Simulation summary

| compound | space group | system | experiment | method | remark | result |
|---|---|---|---|---|---|---|
| rhombohedral NbS2 | R-3m | -2% [11-20] uniaxial strain | - | r²SCAN+rVV10 | - | DOS near EF (about ±0.2 eV) 0.577 states/eV per atom; Fermi-surface average of vF 4.576 10⁵ m/s; E(ε) − E(0) 3.534 meV/atom; σ_uniaxial (tensile > 0) -2.904 GPa |
| tetragonal Sn6Si3C | I-4m2 | 4 GPa | - | LDA | - | DOS near EF (about ±0.2 eV) 0.191 states/eV per atom |
| orthorhombic FePtO3 | Cmmm | - | - | TPSS | doubtful: it includes the strain energy of another functional's geometry | ΔEf -0.7 eV per atom |
| rhombohedral CoNiGeSi3 | R3m | - | - | GGA-PBEsol | - | bulk modulus 160 GPa |
| GaB3NPAs2 | Cm | - | - | LAK | - | effective mass of electrons 0.44 m0 |
| Co2IrNi | P4/mmm | - | - | GGA-PBEsol | - | C12 182.7 GPa; C13 184.6 GPa; C33 348.6 GPa; C44 167.2 GPa; largest single-site spin moment (m_max) 1.544 Bohr magnetons; spin-orbit-induced magnetic anisotropy energy (positive for an easy axis) -0.139 meV/atom |
| orthorhombic ordered Ga0.75Al0.25P0.5As0.5 | Fmm2 | +1.5% isotropic strain within the (100) plane | - | HSE | - | calculated minimum direct band gap 1.986 eV; E(ε) − E(0) 4.939 meV/atom; average in-plane stress (tensile positive) 2.530 GPa |
| C4H6O2S2 | P-1 | - | - | HSE06+D3 | - | calculated band-gap energy 3.9 eV |
| DyCuPb | P42/mmc | - | - | r²SCAN | - | DOS near EF (about ±0.4 eV) 1.068 states/eV per atom; near-EF spin polarization -42.40 %; largest single-site spin moment (m_max) 4.763 Bohr magnetons; ΔE relative to the F-43m configuration 221.3 meV/atom |
| trigonal BaAgAlF6 | P312 | 1.5 GPa | - | DSH | - | calculated band-gap energy 8.6 eV |
| rhombohedral Sc4FeZnAlGa | R3m | - | - | PET-OMat-S (machine-learned potential) | - | wavenumber of the lowest-lying optical phonon at the Brillouin zone centre (negative if imaginary) 89.63 1/cm |
| rhombohedral CsBiSSe | R3m | +0.8% isotropic strain within the (0001) plane | - | HSE | - | lattice parameter a 4.292 angstrom; unit-cell edge length c 24.53 angstrom; D_calc 5.765 g cm⁻³; average nearest-neighbor distance 3.054 angstrom; shortest Cs nearest-neighbour distance 3.480 angstrom; largest Cs–ligand distance in the first coordination shell 3.614 angstrom |
| cubic Au2ZnO4 | Fd-3m | - | - | GGA-PBEsol | doubtful: a missing or small moment may come from starting with too little spin, or none | calculated band-gap energy 0.0 eV |
| monoclinic C5H5I3Zr | P21/m | 1.5 GPa | - | HSE06+D3 | - | calculated minimum direct band gap 3.252 eV |
| monoclinic CuZnAlSe3 | Cm | - | - | SG4 | - | wavenumber of the lowest-lying optical phonon at the Brillouin zone centre (negative if imaginary) 55.43 1/cm |
| triclinic C3H5N9 | P-1 | +3% isotropic strain within the (001) plane | - | HSEsol | - | calculated minimum direct band gap 4.786 eV; directionally averaged hole effective mass (harmonic mean) 5.349 m0 |
| monoclinic ordered SnS0.25Se0.75 | C2/m | - | - | r²SCAN | - | ΔEf -0.4 eV per atom |
| cubic MnNiSn | F-43m | - | - | r²SCAN | - | wavenumber of the lowest-lying optical phonon at the Brillouin zone centre (negative if imaginary) 180.3 1/cm |
| hexagonal ReCoSi | P-62m | - | - | MACE-MPA-0 (machine-learned potential) | without LO-TO splitting | highest Γ-point phonon frequency 395 1/cm |
| Ru9Co | P-6m2 | - | - | GGA-PBEsol | - | DOS near EF (about ±0.2 eV) 0.857 states/eV per atom; near-EF spin polarization -5.13 %; largest single-site spin moment (m_max) 1.348 Bohr magnetons |
| trigonal Al2WO6 | P-31m | - | - | HSE | - | lattice parameter a 4.749 angstrom; unit-cell edge length c 4.271 angstrom; D_calc 6.645 g cm⁻³; average nearest-neighbor distance 1.896 angstrom |
| rhombohedral VPt2Al4 | R-3m | [1-100] axis strained by +3%, remaining dimensions unchanged | - | r²SCAN | not the ground state | net magnetization 0.0 μ_B/atom |
| SnSe | Imm2 | - | SnSe (Fm-3m): volume = 27.27 Å³/atom (diffraction) | r²SCAN+rVV10 | - | volume per atom 27 Å^3/atom |
| trigonal Co2AsO6 | P-31m | - | - | GGA-PBEsol | - | ΔEf -1.1 eV per atom |